Computed values

MACE-MPA-0 (machine-learned potential) run on SnCd2GeP3As (space group Pm) finished: bulk modulus = 54 GPa
TASK run on cadmium oxide (space group Fm-3m) finished: onset of strong absorption (10 per μm) = 2.921 eV, reflectance at 589 nm = 16.86 %, refractive index at 589 nm = 2.393, extinction coefficient at 589 nm = 0.043, refractive index at 193 nm = 1.893, extinction coefficient at 193 nm = 0.900 [measured: refractive index = 2.49 (at 671 nm, lithium light)]
DFT (PBEsol) run on CsCuF6 (space group R-3) finished: calculated band gap = 0.71 eV
PBEsol+D3(BJ)+SOC run on germanium monosulfide (space group Imma), at 1.5 GPa finished: density of states within about 0.2 eV of the Fermi level = 0.045 states/eV per atom